Formula  Space group  System  Method  Remark  Result  lab value
DyTaN2  Pnma  -  r²SCAN  -  mass density 12.35 g/cm3; energy relative to the most stable decomposition products 10 meV atom⁻¹; DOS at the Fermi level 0.11 per eV per atom  -
CdGaPS  R3m  -  r²SCAN  -  lattice contribution to the thermal conductivity along a at 300 K (Boltzmann transport, r2SCAN functional) 20.64 W/(m K); b-axis κl at T = 300 K obtained by solving the BTE with the r²SCAN functional 20.64 W/(m K); c-axis lattice thermal conductivity at 300 K from the Boltzmann transport equation with r2SCAN 15.91 W/(m K); κ-weighted median phonon MFP (r2SCAN, BTE, 300 K) 124.7 nm; isotropic average of the lattice thermal conductivity tensor at 300 K without isotopic disorder (phonon Boltzmann equation, r2SCAN meta-GGA) 20.10 W/(m K); relative weight of four-phonon processes in the scattering of heat-conducting phonons at 300 K (r2SCAN Boltzmann transport) 16.0 %  -
YHfN  P-6m2  -  r²SCAN  -  CIELAB a* − b* -9.6  -
2H-SiC  P63mc  -  DD-RSH-CAM  -  calculated bandgap 3.44 eV  band gap = 3.2 eV (2H)
Ni4Ta2O9  P-3c1  (10-12) surface  r2SCAN+U  -  ionization potential 6.75 eV  -
Hf5TiC5  C2/m  -  r²SCAN  -  bulk modulus K 217 GPa  -
Sc2ZrAg  P4/mmm  -  r²SCAN  -  mass density 5.49 g/cm3; energy relative to the most stable decomposition products 30 meV atom⁻¹; DOS at the Fermi level 0.99 per eV per atom  -
RbInTe2  I4/mcm  -  Boltzmann equation in r2SCAN  -  fraction of the phonon thermal conductivity carried by interband tunneling at 300 K (r2SCAN BTE) 5.88 %; max-to-min anisotropy ratio of the phonon thermal conductivity at 300 K from r²SCAN BTE calculations 3.02; r2SCAN BTE phonon thermal conductivity κph in the direction of poorest heat conduction at 300 K 0.69 W/(m K); average phonon linewidth-to-frequency ratio at 300 K from the Boltzmann transport equation with r2SCAN 2.44 %; direction-averaged lattice contribution to the thermal conductivity at 300 K from Boltzmann transport theory at the r2SCAN level 1.16 W/(m K)  -
Pd3Te2  Cmcm  -  the Boltzmann equation for a metal (on r2SCAN's electron-phonon coupling, with PBEsol's spin-orbit correction)  -  conduction-electron mean free path at 300 K calculated with r2SCAN plus any correction for spin-orbit interaction 3.4 nm; ρph(300 K) from r2SCAN with any SOC correction 44.97 μΩ cm; r2SCAN square-wire resistivity ρ (w = 8 nm, T = 300 K, any SOC correction included) 44.3 μΩ cm; electron mean free time in the Drude model at 300 K 5.39 fs; ρ_max/ρ_min over directions (r2SCAN, SOC-corrected where applicable) 2.37; r2SCAN electron-phonon resistivity at 300 K in the lowest-resistivity direction, including any SOC correction 34.30 μΩ cm  -
chalcopyrite silver gallium sulfide  I-42d  -  r²SCAN  -  average volume per atom 21.5 Å³ per atom  volume = 21.15 Å³/atom (diffraction)
Y4O  C2/c  -  r²SCAN  -  mass density 4.24 g/cm3; energy relative to the most stable decomposition products 84 meV atom⁻¹; cohesive energy per atom 5.07 eV atom⁻¹; DOS at the Fermi level 0.84 per eV per atom  -
Mg2Co3Si  R-3m  -  r²SCAN  -  average volume per atom 13.2 Å³ per atom  -
InSbS4  P2/m  -  r2SCAN+rVV10  -  average volume per atom 23.0 Å³ per atom  -
Ag2BeGeSe4  I-4  -  r2SCANh  -  average volume per atom 22.9 Å³ per atom  -
SrBi2Te4  R-3m  -  r2SCAN+rVV10  -  position of the strongest Raman peak above 50 cm⁻¹ 107 cm^-1; Raman efficiency of the most intense line above 50 cm⁻¹ 54936.8 10⁻⁹ per cm and steradian; Raman efficiency summed over all non-longitudinal modes above 50 cm⁻¹ 100923 10⁻⁹ per cm and steradian; fraction of the total integrated Raman intensity in the strongest peak 54 %; highest zone-centre vibrational wavenumber excluding the longitudinal-optical (LO) shift 148 cm^-1  -
Ta2Te9  P-1  -  phonons at Γ and the response to a field (r2SCAN+rVV10)  -  low-frequency dielectric constant used as input to AMSET 18.3; effective POP energy 9 meV  -
Sc2N  R-3m  -  r²SCAN  -  defect-free London length λL calculated with r2SCAN, including the spin-orbit correction if any 66 nm; ξ_clean (r²SCAN, incl. spin-orbit coupling correction, if any) 762 nm; product λ⟨ω²⟩ of EPC constant and mean square phonon frequency in r2SCAN, with any SOC correction 547 meV²; logarithmic average phonon frequency ω_log in r2SCAN, including any spin-orbit correction 32.1 meV  -
V3CP  Cmcm  -  r²SCAN  -  mass density 5.81 g/cm3; energy relative to the most stable decomposition products 11 meV atom⁻¹; cohesive energy per atom 5.80 eV atom⁻¹; DOS at the Fermi level 0.69 per eV per atom  -
ScNb3C4  Pm-3m  -  G0W0 from r2SCAN  -  G0W0 electron lifetime at 2 eV 7.9 fs; hot-electron inelastic mean free path at 2 eV calculated with G0W0 4.4 nm; hot-electron inelastic mean free path at 5 eV calculated with G0W0 1.2 nm; inelastic lifetime τ of 2 eV holes in the G0W0 approximation 14.0 fs; inelastic mean free path (IMFP) of 2 eV holes from G₀W₀ 8.6 nm  -
Ti4In3  P63/m  -  r²SCAN  -  calculated bandgap 0.00 eV  -
CuTh4Se3  I4/mmm  -  r2SCAN+rVV10  -  κ-weighted median phonon MFP (r2SCAN, BTE, 300 K) 94.2 nm; relative weight of four-phonon processes in the scattering of heat-conducting phonons at 300 K (r2SCAN Boltzmann transport) 18.0 %  -
Ga4GeAs2Te  I-42m  -  r2SCAN+rVV10  -  lattice contribution to the thermal conductivity along a at 300 K (Boltzmann transport, r2SCAN functional) 17.41 W/(m K); b-axis κl at T = 300 K obtained by solving the BTE with the r²SCAN functional 17.41 W/(m K); c-axis lattice thermal conductivity at 300 K from the Boltzmann transport equation with r2SCAN 15.24 W/(m K); κ-weighted median phonon MFP (r2SCAN, BTE, 300 K) 150.4 nm; isotropic average of the lattice thermal conductivity tensor at 300 K without isotopic disorder (phonon Boltzmann equation, r2SCAN meta-GGA) 17.12 W/(m K); relative weight of four-phonon processes in the scattering of heat-conducting phonons at 300 K (r2SCAN Boltzmann transport) 9.5 %  -
Mg2InN  P63/mmc  temperature: 300, mass of: In, mass: 24.3  Boltzmann equation in the hybrid HSE06, with In's mass set to 24.3  without scattering by electrons; metallic, and in good metals electrons carry most of the heat; the lattice part leaves out scattering by electrons, so may be too high  direction-averaged lattice thermal conductivity κ_lat at 300 K from the HSE06 phonon BTE with one element's atomic mass altered 7.10 W/(m K); largest principal value of the HSE06 BTE lattice thermal conductivity tensor at 300 K after mass substitution on one element 9.50 W/(m K); lowest directional κL at 300 K from the HSE06 phonon Boltzmann transport equation with one element's mass modified 2.31 W/(m K); phonon thermal conductivity anisotropy (highest/lowest direction) at 300 K from the Boltzmann equation in HSE06, with mass substitution on one element 4.12; isotopically pure κ_lat at 300 K (orientational average, phonon BTE, HSE06, mass substitution on one element) 7.32 W/(m K); a-axis phonon thermal conductivity κph at T = 300 K from HSE06 Boltzmann transport with one element's mass artificially changed 9.50 W/(m K)  -
MgZnGa2  P4/mmm  -  r²SCAN  -  average volume per atom 16.9 Å³ per atom  -